orthorhombic AlCuS₂ [Pmn2₁]
functional: SevenNet-0 (machine-learned potential)
mean atomic volume: 20 Å3/atom
experiment: AlCuS2 (I-42d): volume = 18.38 Å³/atom (diffraction)

NiAs-type ScTe, +2.25% shear deformation between [11̄00] and [112̄0]
functional: MS2
remark: doubtful
avg. Fermi velocity vF: 3.115 10⁵ m/s

rhombohedral Ag₃As₂Rb₃ [R3̄m]
functional: PET-OMat-S (machine-learned potential)
GH: 6.44 GPa
aggregate Young's modulus Y (VRH): 17.32 GPa
elastic stiffness c11: 27.52 GPa
elastic stiffness c12: 8.74 GPa
elastic stiffness c13: 15.89 GPa
elastic stiffness c33: 37.11 GPa

tetragonal Cu₂O₅Y₂ [P4₂/m]
functional: DFT-PBEsol
elastic stiffness c33: 371.7 GPa
elastic stiffness c44: 31.23 GPa
Hill-averaged Poisson ratio: 0.352
longitudinal wave velocity of the polycrystalline aggregate: 6.137 km s⁻¹
transverse sound velocity vt of the polycrystalline aggregate: 2.934 km s⁻¹
elastic Debye temperature θD: 434.1 K